r2SCAN+SOC run on Al4NbTa3V4 (Pmm2) finished: enthalpy of formation = -0.25 eV per atom
EAM (force field) run on TiCu4Al (Cmmm) finished: atomic volume = 13.9 Å³/atom
MACE-MPA-0 (machine-learned potential) run on Cr2InN3Y6 (C2/m) (remark: not the ground state) finished: Voigt–Reuss–Hill shear modulus = 31.05 GPa, E_Hill = 80.45 GPa, ω_max(Γ) of the simulation cell = 401.1 1/cm, ΔH_mix relative to Y2InN (R-3m) and Y2CrN (R-3m) = -40.72 meV atom⁻¹, polycrystalline Poisson's ratio ν (Hill average) = 0.295, polycrystalline longitudinal elastic wave velocity vl = 4.449 km s⁻¹
r2SCAN run on S2Se2SnTi (Pm), P = 4 GPa finished: electronic density of states near the Fermi level (within about 0.2 eV) = 0.196 states/eV per atom
HISS run on VCu3 (Pm-3m), on the lattice of VIr3 finished: magnetic moment = 0.87 Bohr magnetons per atom
PET-OMAD-S (machine-learned potential) run on Al2BiO6Sc (R3) finished: Voigt–Reuss–Hill shear modulus = 93.14 GPa, E_Hill = 235.8 GPa, ω_max(Γ) of the simulation cell = 710.8 1/cm, ΔH_mix relative to BiAlO3 (R3c) and ScAlO3 (R3c) = 35.65 meV atom⁻¹, polycrystalline Poisson's ratio ν (Hill average) = 0.266, polycrystalline longitudinal elastic wave velocity vl = 6.723 km s⁻¹
LAK run on Cd2SeTe2Zn (C222) (remark: doubtful: it includes the strain energy of another functional's geometry) finished: enthalpy of formation = -0.52 eV per atom
HISS run on LiO8 (P-1) finished: electronic density of states near the Fermi level (within about 0.2 eV) = 0.304 states/eV per atom
r2SCAN run on Al4CuMg (C2/m) finished: wavenumber of the lowest-lying optical phonon at the Brillouin zone centre (negative if imaginary) = 66.41 1/cm
optPBE-vdW run on Hf3Zn (P4/mmm) finished: electronic density of states near the Fermi level (within about 0.2 eV) = 1.030 states/eV per atom, average vF = 2.963 10⁵ m/s
r2SCAN run on CuSnY (P6_3mc) finished: electronic density of states near the Fermi level (within about 0.2 eV) = 0.135 states/eV per atom
MS-PBEl run on titanium monoxide (P-6m2) finished: atomic volume = 9.8 Å³/atom; vs measured: TiO (Fm-3m): volume = 9.11 Å³/atom (diffraction)